Crystal; Symmetry; Case; experiment; Method; Remark; Result
Pt3Zn5; #25; +1.5% biaxial (001) strain at constant perpendicular cell length; -; optB88-vdW; -; density of states N(E) averaged over approximately EF ± 0.2 eV 0.342 states/eV per atom
ScCu2InO4; #164; -; -; PBE; -; K0 127 GPa
TiMo3N4; P-6m2; +1.5% biaxial strain in the (0001) plane, other dimensions held; -; PBE; -; "density of states N(E) averaged over approximately EF ± 0.2 eV 0.483 states/eV per atom; strain energy Es 9.679 meV/atom; mean in-plane normal stress in the tension-positive convention 10.21 GPa"
AgGaHf2O6; #123; cell parameters taken from AgGaTi2O6; -; PBEsol; -; "average nearest-neighbor distance ⟨dNN⟩ 2.048 angstrom; Hf-site bond length averaged over the 6 nearest neighbours 1.938 angstrom"
CaH2; #136; P = 16 GPa; CaH2 (Pnma) at ambient pressure: volume = 12.23 Å³/atom (293 K, diffraction); PBE+D3(BJ); -; volume per atom 11.0 A^3/atom
BePr3PS4; #215; -; -; PBEsol; -; "electronic density of states at the Fermi level N(EF) 2.697 states/eV per atom; spin polarisation of the electronic states near the Fermi level 100 %; largest single-site spin moment (m_max) 1.917 Bohr magnetons"
Ta2NbV3N6; #174; +3% isotropic strain within the (0001) plane; -; vdW-DF-C09; doubtful: the average over energy may be far from the value at the Fermi level itself, and can even change the other way; density of states N(E) averaged over approximately EF ± 0.4 eV 0.242 states/eV per atom
KMn2As2; #139; -; -; PBEsol; not the ground state; total magnetic moment per atom 0.75 μB/atom
TiMn2P12; #15; -; -; PBE; -; volume per atom 14.9 A^3/atom
HfTi3Si8; Pmm2; -; -; PET-OMAD-S (machine-learned potential); -; wavenumber of the lowest-lying optical phonon at the Brillouin zone centre (negative if imaginary) 98.35 cm⁻¹
NiSe; -; two-dimensional (2D) nanosheet; -; LDA; -; density of states N(E) averaged over approximately EF ± 0.2 eV 1.256 states/eV per atom
Mg2CdZn3S6; #156; -; -; PBEsol; -; volume per atom 21.2 A^3/atom
Zr3GeO8; #8; -; -; PBEsol; -; Zr-site bond length averaged over the 6 nearest neighbours 2.086 angstrom
Mg4CdCoO6; #164; -; -; PET-OMat-S (machine-learned potential); -; elastic stiffness coefficient c44 65.40 GPa
PbSiC2; #160; cell parameters taken from SnSiC2; -; SevenNet-l3i5 (machine-learned potential); -; "shear modulus (VRH average) 74.28 GPa; modulus of elasticity (Hill average) 198.1 GPa; elastic stiffness coefficient c11 304.0 GPa; elastic stiffness coefficient c12 116.5 GPa; elastic stiffness coefficient c13 145.9 GPa; elastic stiffness coefficient c33 376.7 GPa"
Si8C7Ge; #6; +0.5% isotropic strain within the (001) plane; -; PBE; -; "length of lattice vector a 5.602 angstrom; lattice parameter b 3.169 angstrom; lattice parameter c 10.58 angstrom; calculated density 3.372 g/cm^3; average nearest-neighbor distance ⟨dNN⟩ 1.931 angstrom; shortest Ge–neighbor distance in the first coordination shell 2.216 angstrom"
VGeSi; F222; +0.8% biaxial strain in the (010) plane; -; LDA; -; volume per atom 13.3 A^3/atom
HgZnBr4; -; sheet; -; MACE-MPA-0 (machine-learned potential); doubtful: it relaxed to a cell whose proportions differ from the given one's by over 8%; average in-plane Young's modulus of the sheet 11.62 N/m
CaTb2FeO5; #140; -; -; PBE+U; -; "length of lattice vector a 6.488 angstrom; lattice parameter c 11.42 angstrom"
ordered Ga0.5Al0.5Sb; #115; -; -; PBE+D3; doubtful; CBM effective mass 0.11 m0
ZnS; #194; -; -; WC; -; ΔE relative to P63mc 212.5 meV/atom
VHfAs2Cl2; P2/m; at 0.5 GPa; -; PBEsol; -; calculated band gap Eg 0.00 eV
ordered CuGa0.5Al0.5O2; #164; uniaxial strain ε = +1% along [0001]; -; PBEsol; -; CBM effective mass 0.53 m0
beta-Co; -; -; saturation moment per atom = 1.7 μB (fcc, bulk phase value); r2SCAN; -; total magnetic moment per atom 1.84 μB/atom